DFT results

AlIn2GaTe2SeS [Cm]
functional: LAK
remark: doubtful: it includes the strain energy of another functional's geometry
ΔH_mix relative to In3GaTe2SeS (Cm) and Al3GaTe2SeS (Cm): 9.690 meV atom⁻¹

monoclinic Sr2CaPt3Si6 [C2/m, no. 12]
functional: SevenNet-0 (machine-learned potential)
heat of formation: -0.72 eV/atom

orthorhombic Au2GeSiS4 [Fmm2, no. 42]
functional: DFT (LDA)
remark: without LO-TO splitting
highest Γ-point phonon frequency: 508 cm-1

trigonal ZrNb2ReS8 [P3m1, no. 156], +0.8% equibiaxial strain in (0001)
functional: HISS
magnetic moment per atom: 0.16 μB per atom

monoclinic Ca2Fe2Ge2C [C2/m, no. 12]
functional: DFT-PBEsol
Debye temperature from elastic constants: 437.6 K

monoclinic Zn2Si2PAs3 [C2, no. 5], +3% equibiaxial strain in (001)
functional: DD-RSH-CAM
theoretical band gap: 1.61 eV

tetragonal LiCd2AlSe4 [I-42m, no. 121]
functional: DFT-HSE06
frequency of the lowest Γ-point optical mode (negative values denote imaginary frequencies): 56.71 cm-1

orthorhombic SrCO3 (strontium carbonate) [Imm2, no. 44]
functional: DFT-r2SCAN
electron band mass: 0.60 m_0

Pb2IrO3 [Immm]
functional: DFT-PBEsol
electronic density of states near the Fermi level (within about 0.2 eV): 0.300 states/eV per atom

orthorhombic RbHS (rubidium hydrosulfide) [Cmcm, no. 63], at 4.5 GPa
functional: MS-PBEl
cell volume per atom: 21.7 Å3/atom

tetragonal HfTiGe [I4/mmm, no. 139]
functional: MS-PBEl
cell volume per atom: 17.5 Å3/atom

trigonal InAl3P3N [P3m1, no. 156]
functional: DFT-PBEsol
heat of formation: -0.41 eV/atom

Ba4SbI5 [C2/m]
functional: DFT-PBEsol
cell volume per atom: 48.7 Å3/atom

orthorhombic Si3C2Ge [Imm2, no. 44]
functional: DFT-r2SCAN
electronic density of states near the Fermi level (within about 0.2 eV): 0.128 states/eV per atom

L10 PdZn [P4/mmm, no. 123]
functional: vdW-DF-C09
cell volume per atom: 13.7 Å3/atom
expt.: volume 14.06 Å³/atom (diffraction)

KHTe [P21/m]
functional: DFT-HSE06
cell volume per atom: 31.8 Å3/atom

hexagonal VAuAl [P63/mmc, no. 194]
functional: DFT (LDA)
remark: not the ground state
electronic density of states near the Fermi level (within about 0.2 eV): 1.193 states/eV per atom
spin polarisation of the electronic states near the Fermi level: 27.08 %
highest spin moment of any atom: 1.343 Bohr magnetons

monoclinic Al4Si4As3P [Cm, no. 8]
functional: SOGGA
hole conductivity effective mass (directional harmonic mean): 0.241 m_0

monoclinic GeBiTe2Se [C2, no. 5], +1% (001) biaxial strain, out-of-plane dimension fixed
functional: PET-OMat-S+D3(BJ) (machine-learned potential)
frequency of the lowest Γ-point optical mode (negative values denote imaginary frequencies): 19.80 cm-1

trigonal Sr3Al2MoO9 [P-3m1, no. 164]
functional: DFT-PBEsol
hole conductivity effective mass (directional harmonic mean): 1.085 m_0
G_Hill: 106.3 GPa
E_VRH: 264.0 GPa
c11: 328.1 GPa
c12: 101.1 GPa
c13: 84.12 GPa

monoclinic MgCd2ZnSO3 [Pm, no. 6], +1.6% strain along [010], no Poisson relaxation
functional: SevenNet-0 (machine-learned potential)
frequency of the lowest Γ-point optical mode (negative values denote imaginary frequencies): 62.08 cm-1

Sr2RuH6 [Fm-3m], +1% biaxial strain in the (001) plane
functional: DFT-PBEsol
remark: without LO-TO splitting
highest Γ-point phonon frequency: 1771 cm-1

rhombohedral FeCr2SnO6 [R3, no. 146]
functional: r²SCAN+rVV10
electronic density of states near the Fermi level (within about 0.2 eV): 0.491 states/eV per atom
spin polarisation of the electronic states near the Fermi level: 99.98 %
highest spin moment of any atom: 3.552 Bohr magnetons

monoclinic Si2SnGe [Cc, no. 9], -2% [001] uniaxial strain
functional: DFT-r2SCAN
remark: without LO-TO splitting
highest Γ-point phonon frequency: 496 cm-1

cubic Mn3Pb [Pm-3m, no. 221]
functional: DFT-HSE06
remark: not the ground state
frequency of the lowest Γ-point optical mode (negative values denote imaginary frequencies): 111.9 cm-1

Ba2ZnO3 [Immm]
functional: DFT-PBEsol
cell volume per atom: 16.8 Å3/atom
expt.: Ba2ZnO3 (C2/c): volume 17.36 Å³/atom (diffraction)

Be3HgS4 [P-43m]
functional: DFT-r2SCAN
theoretical band gap: 2.71 eV

monoclinic Ba3CoO6 [C2/m, no. 12]
functional: optPBE-vdW
cell volume per atom: 16.2 Å3/atom

CsPbBr3 [I4/mcm], +1.6% biaxial strain in the (110) plane, other dimensions held
functional: DFT-PBEsol
theoretical minimum vertical band gap: 1.702 eV

D03-ordered triiron aluminide, -1% equibiaxial strain in (001)
functional: HSE12s
remark: doubtful: the cells may be in different spin or electronic states, so their differences needn't come from the stated change; without LO-TO splitting
highest Γ-point phonon frequency: 351 cm-1

rhombohedral MgSn2WO6 [R3, no. 146]
functional: PET-OMat-S (machine-learned potential)
remark: doubtful
frequency of the lowest Γ-point optical mode (negative values denote imaginary frequencies): 27.43 cm-1

tetragonal LuTi2InC [P4/mmm, no. 123]
functional: SCAN
electronic density of states near the Fermi level (within about 0.2 eV): 0.719 states/eV per atom